crystal	space group	case	theory	remark	cell volume per atom [A^3/atom]	experimental value
YCo2Ni2Sn	Cmmm	-	PET-OMat-S (machine-learned potential)	-	15.2	-
SnGdO	C2/m, monoclinic	-	r²SCAN	-	21.2	-
AlSc2F9	P-3m1, trigonal	-	HSE06	-	14.8	-
Cu2BaGeS3Se	P1, triclinic	biaxially strained by +1% in the (100) plane	r²SCAN	-	23.3	-
MgMnCo2	P4/mmm	-0.75% biaxial strain in the (001) plane	r²SCAN+rVV10	-	12.3	-
RuLaSr2O6	R-3, rhombohedral	-	PBEsol	not the ground state	14.5	-
BaSiF6	Fm-3m, cubic	biaxially strained by +3% in the (001) plane	vdW-DF-cx	-	20.9	unstrained BaSiF6 (R-3m): volume = 13.08 Å³/atom (diffraction)
Zr5Zn	P4/mmm	-	HSE06	-	21.9	-
Cu2Ir2W3Mo	C222, orthorhombic	-	PBEsol	-	14.1	-
HfTi2V6Mn3	Immm	-	HSE06	-	13.5	-
Ga5N3As2	R3m, rhombohedral	biaxially strained by +1% in the (10-10) plane	r²SCAN	-	15.7	-
NiRhMo2	I4/mmm, tetragonal	-	PBEsol	-	13.5	-
Zr2ZnAl3	R-3m	-	SCAN+rVV10	-	17.1	-
Pd4Se	P-421c, tetragonal	biaxially strained by -3% in the (001) plane	r²SCAN	-	15.6	-
Ta3Ni2	I4/mmm	-	r²SCAN	-	15.1	-
BiInO2	P63/mmc, hexagonal	-	LDA	-	16.5	-
ScB2C2	I4/mcm, tetragonal	-	PET-MAD-S 1.6 (machine-learned potential)	-	9.1	-
YTaN2	P63/mmc	-	LDA	-	11.5	-
SnZn5Si	P4/mmm, tetragonal	-	PBEsol	-	17.1	-
NaLi2BiI6	R3	-	AM05	-	36.0	-
Zn3CoN	P4/mmm	-1% uniaxial strain along [001]	SCAN+rVV10	-	12.2	-
tetragonal zircon VBiO4	-	biaxially strained by -1.6% in the (001) plane	revTPSS	-	14.2	unstrained VBiO4 (I41/amd): volume = 14.63 Å³/atom (diffraction)
Al4N2PAs	Pmm2	-	TM	-	15.0	-
La2NiP2	I4/mmm	-	r²SCAN-L	-	24.7	-
AgMg2Sb	Fm-3m, cubic	-	PBEsol	-	20.9	-
MgHg2SSe2	Cmc21	-	r²SCAN	-	27.1	-
Li2KAs	Pmmn, orthorhombic	-	rSCAN	-	23.4	-
Zn3MgS2Se2	P3m1, trigonal	-	r²SCAN	-	21.9	-
half-Heusler MgPtSb	F-43m	-1% biaxial strain in the (110) plane	HSE06	-	20.4	-
GaAl3N3P	Amm2	at 3 GPa	r²SCAN	-	12.5	-
Cu2ScMg	Fm-3m, cubic	-	HSEsol	-	15.9	-
SnCd2Ti	P4/mmm, tetragonal	-	LDA	-	18.7	-